r2SCAN+rVV10 run on TiVSi (P4/nmm), -2% uniaxial strain along [100] finished: near-Fermi-level density of states (DOS, window half-width ≈ 0.2 eV) = 0.502 states/eV per atom
OFR2 run on HfSn2GeO8 (C2/m), on the lattice of HfTi2GeO8 finished: theoretical VBM–CBM gap = 3.1 eV
r2SCAN run on monoclinic Mg₂SrPAs (Cm, No. 8) finished: highest zone-center phonon frequency of the computed cell = 335.6 cm⁻¹
r2SCAN+rVV10 run on monoclinic Ge₃O₄ (P2₁/c, No. 14), +0.75% uniaxial strain along [001] finished: lowest q = 0 optical phonon frequency ν_opt (minus sign if imaginary) = 107.7 cm⁻¹
optB88-vdW run on orthorhombic indium gallium aluminum nitride (InGa₃Al₂N₆) (C222, No. 21) finished: theoretical VBM–CBM gap = 1.9 eV
HISS run on Ga2SeSTe (Cc) finished: theoretical minimum direct band gap = 3.237 eV
LDA run on rhombohedral Al₃B₂P₄Sb (R3m, No. 160) finished: near-Fermi-level density of states (DOS, window half-width ≈ 0.2 eV) = 0.159 states/eV per atom
HSE06 run on rhombohedral ZnMgSSe (R3m, No. 160) finished: theoretical VBM–CBM gap = 3.0 eV
r2SCAN+D4+SOC run on tetragonal Sr₂Ca₂SbBiO (I4mm, No. 107), +1% uniaxial strain along [001] finished: E_strain = 0.642 meV atom⁻¹, longitudinal stress in uniaxial tension (+) or compression (−) = 0.723 GPa
PBEsol+SOC run on tetragonal intermetallic Ir₅Co₃ (P4/mmm, No. 123) finished: theoretical VBM–CBM gap = 0.0 eV
r2SCAN+D3(BJ) run on rhombohedral gallium telluride (GaTe) (R3̄m, No. 166) finished: mean atomic volume = 30 Å^3/atom; vs observed: GaTe (C2/m): volume = 29.94 Å³/atom (diffraction)
HSE06 run on monoclinic ScGe₂SbS₅ (Cm, No. 8) finished: lowest q = 0 optical phonon frequency ν_opt (minus sign if imaginary) = -112.8 cm⁻¹